- zinc blende FeN, (001) biaxial strain, ε = -1.2%: PBEsol volume per atom 9 Å³/atom; vs lab value: unstrained FeN (F-43m): volume = 9.99 Å³/atom (diffraction)
- hexagonal LuPdIn (space group #189), (0001) biaxial strain, ε = +1%: PBEsol volume per atom 20 Å³/atom
- orthorhombic CuIn5S4Se4 (space group #35), -4.5% [010] uniaxial strain: r2SCAN volume per atom 26 Å³/atom
- trigonal Ga2AlAs3 (space group #156), (0001) biaxial strain, ε = -0.75%: PBEsol volume per atom 23 Å³/atom
- rhombohedral PbBi2SnO6 (space group #155), 5 GPa: PET-OMAD-S (machine-learned potential) volume per atom 16 Å³/atom
- BeHgZn2Te4 (space group Pmm2), Pmm2 order with 29% unlike pairs: PET-OMat-S+D3(BJ) (machine-learned potential) volume per atom 28 Å³/atom
- Pb2ScBiO6 (space group P4/mmm): PBE volume per atom 15 Å³/atom
- delta-MoN (space group P63mc), +1% uniaxial strain along [0001]: PBE volume per atom 10 Å³/atom; vs lab value: unstrained MoN (P63mc): volume = 10.01 Å³/atom (diffraction)
- orthorhombic InGa2P3 (space group #20): GFN1-xTB (tight binding) volume per atom 23 Å³/atom
- rhombohedral Sb8Te9 (space group #166): LDA volume per atom 31 Å³/atom; vs lab value: volume = 31.85 Å³/atom (293 K, diffraction)
- trigonal Hf3V3C4 (space group #156): MACE-MPA-0 (machine-learned potential) volume per atom 13 Å³/atom
- NaLiPd6 (space group C2/m), +1% biaxial strain in the (001) plane: r2SCAN volume per atom 15 Å³/atom